Simulation summary

- monoclinic ScNa2SbTe4 [P2/m, No. 10]: LDA calculated widest gap in the density of states around EF 0.911 eV, calculated energy separation between the highest filled and lowest empty states 0.911 eV
- cubic In2HgS4 [Fd-3m, No. 227], neutral sulfur antisite on the mercury site, 28-site supercell: MGGAC calculated widest gap in the density of states around EF 1.037 eV, calculated energy separation between the highest filled and lowest empty states 1.037 eV; vs experimental value: undoped In2HgS4 (spinel, Fd-3m): band gap 2.0 eV (300 K, direct, optical)
- Hg3AsS4Br [P63mc]: PBEsol+D3(BJ) calculated widest gap in the density of states around EF 1.438 eV, calculated energy separation between the highest filled and lowest empty states 1.438 eV; vs experimental value: band gap 2.43 eV (optical absorption)
- monoclinic Hg4CdAs2I4 [P21, No. 4]: MS1 calculated widest gap in the density of states around EF 0.937 eV, calculated energy separation between the highest filled and lowest empty states 0.937 eV
- orthorhombic ordered GaSe0.75S0.25 [Pmn21, No. 31]: TASK calculated widest gap in the density of states around EF 2.256 eV, calculated energy separation between the highest filled and lowest empty states 2.256 eV
- FrNa2P [Pmmn], neutral Fr vacancy, 32-atom cell: r²SCAN calculated widest gap in the density of states around EF 0.480 eV, calculated energy separation between the highest filled and lowest empty states 0.000 eV
- rhombohedral AlGaIn4N6 [R3, No. 146]: HSE06 calculated widest gap in the density of states around EF 1.498 eV, calculated energy separation between the highest filled and lowest empty states 1.498 eV
- LiSc2BiO6 [R3], neutral Cu interstitial, 40-atom cell: r²SCAN (remark: doubtful) calculated widest gap in the density of states around EF 2.378 eV